First-principles data

* rhombohedral ScZrN₂ [R3̄m]: r2SCAN electrical resistivity along the a axis at 300 K 13 μΩ·cm, ρ_c(300 K) 14 μΩ·cm
* trigonal MnCoGe [P3m1]: PBEsol electrical resistivity along the a axis at 300 K 42 μΩ·cm, ρ_c(300 K) 72 μΩ·cm
* YPt2In [P63/mmc]: PBEsol with spin–orbit coupling electrical resistivity along the a axis at 300 K 24 μΩ·cm, ρ_c(300 K) 35 μΩ·cm
* TmMgIn [P-62m]: r2SCAN electrical resistivity along the a axis at 300 K 39 μΩ·cm, ρ_c(300 K) 17 μΩ·cm
* V4AuGaC2 [P-6m2]: r2SCAN electrical resistivity along the a axis at 300 K 20 μΩ·cm, ρ_c(300 K) 57 μΩ·cm
* hexagonal LaMgPd [P6̄2m]: r2SCAN electrical resistivity along the a axis at 300 K 79 μΩ·cm, ρ_c(300 K) 48 μΩ·cm
* CoPtO2 [R-3m]: r2SCAN electrical resistivity along the a axis at 300 K 2.5 μΩ·cm, ρ_c(300 K) 3600 μΩ·cm; vs measured: resistivity = 1.8 μΩ cm (delafossite 3R, single crystal, in the basal plane, 295 K, electrical transport), resistivity = 1.82 μΩ cm (in the basal plane, 295 K, ion-beam-patterned bars)
* AlB2-type MnB₂ [P6/mmm]: PBEsol electrical resistivity along the a axis at 300 K 32 μΩ·cm, ρ_c(300 K) 21 μΩ·cm; vs measured: resistivity = 71 μΩ cm (293 K)
* orthorhombic V₃GaC [Cmcm]: r2SCAN electrical resistivity along the a axis at 300 K 61 μΩ·cm, resistivity ρ_b at T = 300 K 120 μΩ·cm, ρ_c(300 K) 59 μΩ·cm
* hexagonal LaPd₅ [P6/mmm]: r2SCAN electrical resistivity along the a axis at 300 K 52 μΩ·cm, ρ_c(300 K) 42 μΩ·cm
* tetragonal LaPtGa₆ [P4/mmm]: r2SCAN electrical resistivity along the a axis at 300 K 18 μΩ·cm, ρ_c(300 K) 37 μΩ·cm
* YZr2N3 [I4/mmm]: r2SCAN electrical resistivity along the a axis at 300 K 21 μΩ·cm, ρ_c(300 K) 26 μΩ·cm